With GGA-PBEsol, we obtain for the (110) surface plane of RuFe2Ni (P4/mmm) (6.3 Å film) an electronic density of states near the Fermi level (within about 0.2 eV) of 1.537 states/eV per atom, an electron spin polarization in an energy window around E_F of -11.68 % and a largest local spin magnetic moment μ_spin of 2.619 μB.
With r2SCAN+D3(BJ), we obtain for VMo3Te8 (Pm) an electronic density of states near the Fermi level (within about 0.4 eV) of 0.357 states/eV per atom.
With GGA-PBEsol, we obtain for NaCl-type silver(I) iodide a maximum zone-centre vibrational frequency of the computational cell of 109.5 cm⁻¹.
With revTPSS, we obtain for ordered Al0.25In0.75Sb (P-43m) (remark: doubtful: it includes the strain energy of another functional's geometry) an excess enthalpy over a mechanical mixture of F-43m InSb and F-43m AlSb of 6.048 meV/atom.
With GGA-PBEsol, we obtain for the (111) surface plane of palladium (6.7 Å film) an electronic density of states near the Fermi level (within about 0.2 eV) of 2.419 states/eV per atom.
Calculations on the (11-20) surface plane of dicalcium nitride (R-3m) (8.9 Å film) with r²SCAN yield an electron work function of 2.26 eV. Measurements on Ca2N (R-3m) find a work function of 3.5 eV (photoemission).
With PET-OMat-S+D3(BJ) (machine-learned potential), we obtain for MnBiSbTe4 (R3m) a stiffness matrix element C44 of 22.52 GPa.
With GGA-PBEsol, we obtain for the (100) surface plane of YCo2Ge2 (I4/mmm) (5.9 Å film) an electron work function of 4.23 eV.
Calculations on Al substituting for Ge in CaGaGe (P6_3/mmc) (1 in 12) with GGA-PBE (remark: doubtful: it includes the strain energy of another functional's geometry) yield an energy of substitution of 0.39 eV.
Calculations on the (110) surface plane of copper(II) telluride (Fm-3m) (7.6 Å film) with PBE+D3(BJ) yield an electronic density of states near the Fermi level (within about 0.2 eV) of 0.668 states/eV per atom.
With PET-OMAD-S+D3(BJ) (machine-learned potential), we obtain for BiSbSeTe2 (R3m) a volume of 28.9 Å3/atom.
Calculations on a neutral In vacancy in InGa2N3 (P63mc) (36-atom cell) with PBE+D3 yield a net spin magnetisation per cell of 3 μB and a largest local spin magnetic moment μ_spin of 0.263 μB.
With GGA-PBE, we obtain for a neutral Si vacancy (site 8 of 9) in Si9C (R3m) (40-atom cell, C-rich) (remark: doubtful: it includes the strain energy of another functional's geometry) a formation enthalpy of 2.95 eV.
With LDA, we obtain for TiSnS3Se (P3m1) a theoretical E_LUMO − E_HOMO of 0.021 eV.
With LDA, we obtain for the (11-20) surface of InGaP2 (R-3m) (7.6 Å film) (remark: doubtful: it includes the strain energy of another functional's geometry) a surface energy per unit area of 0.74 J/m^2.
With GGA-PBEsol, we obtain for NaBeSb (P6_3/mmc) (under -1.6% of biaxial strain in the (0001) plane) a cell parameter a of 4.074 angstrom and a lattice parameter c of 9.225 angstrom. Experiment gives unstrained NaBeSb (P63/mmc) a = 4.144, c = 9.32 Å (single crystal, powder and single-crystal diffraction).
Calculations on the (11-20) surface plane of MgZn2O3 (P3m1) (4.8 Å film) with GGA-PBEsol yield an E_vac − E_CBM of 3.74 eV.
Calculations on Zn substituting for Cd in Li2CdGeSe4 (I-42m) (1 in 5) with WC (remark: doubtful: it includes the strain energy of another functional's geometry) yield an energy of substitution of -0.07 eV.
Calculations on ordered Hf0.5Ti0.5S2 (Cmmm) with mBJ yield a theoretical widest gap in the density of states around E_F of 0.383 eV and a theoretical E_LUMO − E_HOMO of 0.383 eV.
Calculations on the (110) surface plane of chalcopyrite magnesium silicon nitride (8.2 Å film) with r²SCAN yield a theoretical minimum direct band gap of 3.080 eV. In the lab, MgSiN2 (Pna21) shows a smallest direct gap of 6.35 eV (film, optical transmittance).
With PET-MAD-S 1.6 (machine-learned potential), we obtain for a 2D sheet of Si3H (P-3m1) (1 layer) (remark: doubtful: it includes the strain energy of another functional's geometry) a ΔH_f of 0.05 eV atom⁻¹.
With GGA-PBE, we obtain for the (010) surface plane of TiVCo2Si2 (P2_1/m) (5.4 Å film) (remark: doubtful: it includes the strain energy of another functional's geometry) a surface energy per unit area of 2.66 J/m^2.
Calculations on a neutral O-site vacancy (next to 2 Ag and 2 Li) in LiAgO (P-42m) (24-atom cell, from the pure elements) with GGA-PBE yield a formation enthalpy of 2.59 eV.
Calculations on Sr substituting for La in Ba2LaNbO6 (C2/m) (1 in 4) with HSE yield a theoretical widest gap in the density of states around E_F of 4.320 eV, a theoretical E_LUMO − E_HOMO of 0.000 eV, a net spin magnetisation per cell of 1 μB and a largest local spin magnetic moment μ_spin of 0.088 μB.
Calculations on a neutral As-site vacancy (site 3 of 3) in Ga2AlAs3 (P-4m2) (24-atom cell) with vdW-DF2 (remark: doubtful) yield a net spin magnetisation per cell of 0.438 μB and a largest local spin magnetic moment μ_spin of 0.076 μB.
Calculations on a 2D sheet of ordered InSe0.5S0.5 (R3m) (2 layers) with PBE0@PBE yield a theoretical band gap of 2.44 eV.
With GGA-PBEsol, we obtain for CoFe (Cmmm) an electronic density of states near the Fermi level (within about 0.2 eV) of 0.854 states/eV per atom, a ⟨v_F⟩ of 3.700 10⁵ m/s, an electron spin polarization in an energy window around E_F of -63.51 % and a largest local spin magnetic moment μ_spin of 2.603 μB. Experimentally, CoFe (Pm-3m) has an ordered moment of 2.9 μB (for Fe).
Calculations on Pb3CdSn2Te6 (Cmmm) with r²SCAN yield an electronic density of states near the Fermi level (within about 0.4 eV) of 0.079 states/eV per atom.
With PW91, we obtain for rock-salt niobium(IV) carbide (Fm-3m) an electronic density of states near the Fermi level (within about 0.4 eV) of 0.355 states/eV per atom.
Calculations on the (100) surface plane of IrPtO4 (P-42_1m) (9.1 Å film) with MACE-MPA-0 (machine-learned potential) yield a surface energy per unit area of 1.41 J/m^2.
With PET-OMat-S (machine-learned potential), we obtain for the (110) surface plane of Ti2MoAl (Fm-3m) (11.1 Å film) a surface energy per unit area of 2.00 J/m^2.
Calculations on the (11-20) surface plane of anti-CdI2-type dititanium oxide (7.4 Å film) with GGA-PBE yield an electronic density of states near the Fermi level (within about 0.2 eV) of 0.917 states/eV per atom.